Computed values

rhombohedral CuGeAsTe (R3m) | r²SCAN | density 5.73 g/cm^3 | formation energy with respect to competing phases 49 meV per atom | cohesive energy of the solid 3.28 eV per atom | density of states at the Fermi level 0.25 per eV per atom
tetragonal Ge2BP (I-42d) | the study of doping limits (r²SCAN, against HSE06's band edges) | n-type doping limit below the conduction band minimum -0.39 eV | p-type pinning level E_pin − E_VBM 0.04 eV | larger of the n-type and p-type doping limits 0.04 eV
orthorhombic FeDy2SbO7 (Imma) | r²SCAN+U (remark: 4f moments left out) | magnetic moment 0.0 Bohr magnetons per atom
hexagonal SiAs (P6_3/mmc) | HSE06 | calculated band-gap energy 1.3 eV; vs observed: SiAs (C2/m): band gap = 1.45 eV (powder, diffuse reflectance)